First-principles data

Li2RhO2F (P-3m1); HISS; computed widest gap near the Fermi level: 4.800 eV; computed gap between filled and empty levels: 4.800 eV
KLaGeS4 (#4), neutral sulfur vacancy (V_S) (site 4 of 4), 28-atom cell; PBEsol0; computed widest gap near the Fermi level: 3.787 eV; computed gap between filled and empty levels: 3.787 eV; vs experiment: undoped KLaGeS4 (P21): band gap = 3.34 eV
scheelite-type SrMoO4 (#88); DD-r²SCANH; computed widest gap near the Fermi level: 6.884 eV; computed gap between filled and empty levels: 6.884 eV
Hg5O4Cl2 (#72), neutral mercury vacancy (V_Hg) (site 1 of 3), 44-atom cell; HSE; computed widest gap near the Fermi level: 1.266 eV; computed gap between filled and empty levels: 0.101 eV; net spin moment of the cell: 2 μB; largest spin moment on one atom: 0.585 μB
CuMoO4-III (#2), copper-site zinc (Zn_Cu), 1 in 4; GAM (remark: not the ground state; doubtful); computed widest gap near the Fermi level: 1.050 eV
K4BeP2 (R-3m); LDA; computed widest gap near the Fermi level: 0.722 eV; computed gap between filled and empty levels: 0.722 eV
MgLa2GeO6 (#148), magnesium-site antimony (Sb_Mg), 1 in 7; DSH (remark: doubtful); computed widest gap near the Fermi level: 2.166 eV
In2AlN3 (P63mc), neutral Al-on-In antisite (site 1 of 2), 48-atom cell; HSE; computed widest gap near the Fermi level: 1.600 eV; computed gap between filled and empty levels: 1.600 eV
Cd4Zn2Se3Te3 (P3m1), Ag substituting for Cd (site 4 of 4), 1 in 12; HSE; computed widest gap near the Fermi level: 1.229 eV; computed gap between filled and empty levels: 0.000 eV
HgZnS2 (#6); HSE; computed widest gap near the Fermi level: 1.397 eV; computed gap between filled and empty levels: 1.397 eV
Ruddlesden-Popper Ba2SnO4 (I4/mmm), C substituting for O (next to 1 Sn), 25% C; HSE; computed widest gap near the Fermi level: 1.308 eV; computed gap between filled and empty levels: 1.308 eV; net spin moment of the cell: 2 μB
Mg2Si (#225), magnesium-site lead (Pb_Mg), 1 in 16; PBE0-1/3; computed widest gap near the Fermi level: 0.708 eV; computed gap between filled and empty levels: 0.708 eV; vs experiment: undoped Mg2Si (cubic, Fm-3m): band gap = 0.77 eV
PoSbI (#12), antimony-site tin (Sn_Sb), 1 in 12; HSE06+D3(BJ); computed widest gap near the Fermi level: 0.297 eV; computed gap between filled and empty levels: 0.000 eV
BaSi2 (#212), barium-site cerium (Ce_Ba), 1 in 8; HSE; computed widest gap near the Fermi level: 0.269 eV; computed gap between filled and empty levels: 0.000 eV; largest spin moment on one atom: 1.063 μB; vs experiment: undoped BaSi2 (orthorhombic BaSi2 type, Pnma): band gap = 1.3 eV (300 K, indirect)
roquesite (CuInS2), indium-site gallium (Ga_In), 10% Ga; HSE; computed widest gap near the Fermi level: 1.360 eV; computed gap between filled and empty levels: 1.360 eV; vs experiment: undoped CuInS2 (chalcopyrite, I-42d): band gap = 1.5 eV (298 K)
MgZrIrIn (F-43m), Al substituting for In, 1 in 8; HISS; computed widest gap near the Fermi level: 1.231 eV; computed gap between filled and empty levels: 1.231 eV
MnSe (#119), manganese-site iron (Fe_Mn), 1 in 16; DSH (remark: doubtful); computed widest gap near the Fermi level: 3.563 eV; vs experiment: undoped MnSe (NaCl type, Fm-3m): band gap = 2.5 eV
In2Ga4P5Sb (#8); GGA-PBEsol; computed widest gap near the Fermi level: 0.429 eV; computed gap between filled and empty levels: 0.429 eV
YSc4InN6 (Pm), Pb substituting for Sc (site 2 of 4), 1 in 16; OFR2; computed widest gap near the Fermi level: 0.618 eV; computed gap between filled and empty levels: 0.000 eV
Cu2HfSSe2 (#2); HSE; computed widest gap near the Fermi level: 1.435 eV; computed gap between filled and empty levels: 1.435 eV
Ga6AlP3As4 (#8); HISS; computed widest gap near the Fermi level: 2.141 eV; computed gap between filled and empty levels: 2.141 eV
Sc2In3GaN6 (#12); r²SCAN; computed widest gap near the Fermi level: 0.902 eV; computed gap between filled and empty levels: 0.902 eV
Sr2Zn2Sb2O (#194), zinc-site indium (In_Zn), 1 in 12; GGA-PBEsol; computed widest gap near the Fermi level: 0.450 eV; computed gap between filled and empty levels: 0.000 eV
CdZn3STe3 (#25), neutral antisite sulfur on the tellurium sublattice (S_Te) (next to 1 Cd and 3 Zn), 32-atom cell; DD-RSH-CAM; computed widest gap near the Fermi level: 1.704 eV; computed gap between filled and empty levels: 1.704 eV
Al8AsSb7 (#156), aluminum-site boron (B_Al) (site 6 of 8), 1 in 32; DD-r²SCANH; computed widest gap near the Fermi level: 0.939 eV; computed gap between filled and empty levels: 0.939 eV
CaMg2PAs (#156), neutral calcium vacancy (V_Ca), 45-atom cell; HSE (remark: doubtful: the moment doesn't fit the electron count, so bands are partly filled on this k-mesh); computed widest gap near the Fermi level: 2.021 eV; computed gap between filled and empty levels: 0.000 eV; net spin moment of the cell: 1.25 μB; largest spin moment on one atom: 0.115 μB
AlN, aluminum-site manganese (Mn_Al), 1 in 36; r²SCAN; computed widest gap near the Fermi level: 1.908 eV; computed gap between filled and empty levels: 0.478 eV; vs experiment: undoped AlN (adamantine, P63mc): band gap = 6.2 eV (300 K)
Tl3TeO3F3 (#146), thallium-site cadmium (Cd_Tl) (next to 3 F and 3 O), 1 in 9; HSE (remark: doubtful); computed widest gap near the Fermi level: 1.428 eV
Cu2ZnI4 (#121); HSE; computed widest gap near the Fermi level: 3.099 eV; computed gap between filled and empty levels: 3.099 eV; vs experiment: Cu2ZnI4 (I-42m): band gap = 3.1 eV (film, optical absorption)
Mg4TiSiO8 (C2/m), neutral O interstitial, 28-atom cell; HSE; computed widest gap near the Fermi level: 4.819 eV; computed gap between filled and empty levels: 4.819 eV
BiCrF6 (R-3), neutral Cr interstitial, 32-atom cell; HSE (remark: doubtful: the run may have ended in a false, metastable or unconverged electronic or spin state); computed widest gap near the Fermi level: 2.052 eV; computed gap between filled and empty levels: 0.000 eV
BaAl2O4 (Ama2); HSE; computed widest gap near the Fermi level: 5.594 eV; computed gap between filled and empty levels: 5.594 eV; vs experiment: BaAl2O4 (P63): optical gap = 6.5 eV (roughly, at 10 K, by ultraviolet excitation spectroscopy, on a powder)